Calculated properties

1. Se6 Sn1 Ta1 Zr1 (P3m1): r2SCAN+D3(BJ) atomic volume 24.5 Å3/atom
2. GaAlP2 (R3m), -2.4% biaxial strain in the (0001) plane: CHGNet 0.3.0 (machine-learned potential) atomic volume 20.5 Å3/atom
3. Cd2 Cs1 K1 N4 Y2 (I-42m), ε_biax = -0.8% in the (001) plane: PET-MAD-S 1.6 (machine-learned potential) atomic volume 23.6 Å3/atom
4. γ-molybdenum monocarbide (P-6m2): r2SCAN atomic volume 10.3 Å3/atom
5. O4 Si1 Sn1 (I-4): PBE atomic volume 18.5 Å3/atom
6. Mo1 N2 Zr1 (C2/m), ε_biax = -0.8% in the (001) plane: PBEsol atomic volume 10.9 Å3/atom
7. lanthanum tantalate (P-4m2): SevenNet-l3i5 (machine-learned potential) atomic volume 12.8 Å3/atom; vs lab value: LaTaO4 (Cmc21): volume = 13.72 Å³/atom (diffraction)
8. Cu2 S4 Ti1 Zn1 (I-42m): PBEsol atomic volume 18.3 Å3/atom
9. Ti2NbVN4 (R3m), +1.5% biaxial strain in the (10-10) plane: PBEsol atomic volume 9.6 Å3/atom
10. CsRbLi4Cl6 (C2/m), -1% biaxial strain in the (001) plane: PBE atomic volume 24.1 Å3/atom
11. manganese disulfide (Fd-3m), +1.5% axial strain in the [111] direction: PBEsol atomic volume 17.2 Å3/atom; vs lab value: unstrained MnS2 (Pa-3): volume = 18.76 Å³/atom (diffraction)
12. Hf1 Zr1 (P-6m2), ε_biax = +1.5% in the (0001) plane: PET-OMat-S (machine-learned potential) atomic volume 23.4 Å3/atom
13. MgScGaO4 (R3m), +1.5% uniaxial strain along [0001]: PET-OMat-S (machine-learned potential) atomic volume 11.7 Å3/atom
14. TaSiC2 (P3m1): SevenNet-0 (machine-learned potential) atomic volume 12.2 Å3/atom
15. Pt1 Si1 Zr1 (Pnma), ε_biax = +2.25% in the (001) plane: PBEsol atomic volume 16.6 Å3/atom; vs lab value: unstrained Pt1 Si1 Zr1 (Pnma): volume = 16.17 Å³/atom (295 K, diffraction)
16. B2 TiRu (Pm-3m), +1.2% uniaxial strain along [110]: PBE atomic volume 14.7 Å3/atom; vs lab value: unstrained TiRu (Pm-3m): volume = 14.42 Å³/atom (diffraction)
17. wurtzite silicon carbide, +1.2% axial strain in the [1-100] direction: PET-MAD-S 1.6 (machine-learned potential) atomic volume 10.5 Å3/atom; vs lab value: unstrained SiC (P63mc): volume = 10.34 Å³/atom (diffraction)
18. Si4GeSn3 (Cm): r2SCAN+rVV10 atomic volume 25.4 Å3/atom
19. rutile TiO2 (P42/mnm), +2.4% biaxial strain in the (110) plane: rigid-ion Morse (force field) atomic volume 10.8 Å3/atom; vs lab value: unstrained TiO2 (P42/mnm): volume = 10.41 Å³/atom (diffraction)
20. Al2 Mg1 O6 Si1 (P-6m2): vdW-DF-C09 atomic volume 9.6 Å3/atom
21. ZrGeSi2O8 (P2/m), +2% biaxial strain in the (100) plane: PBE atomic volume 9.9 Å3/atom
22. tetragonal Ruddlesden-Popper Sr3Hf2O7 (I4/mmm), +0.8% biaxial strain in the (001) plane: r2SCAN atomic volume 14.9 Å3/atom
23. Cd5 Mg3 Te8 (Cm): PET-OMAD-S (machine-learned potential) atomic volume 33.9 Å3/atom
24. TlAlO2 (Fd-3m): PBE atomic volume 16.6 Å3/atom; vs lab value: TlAlO2 (R-3m): volume = 14.90 Å³/atom (diffraction)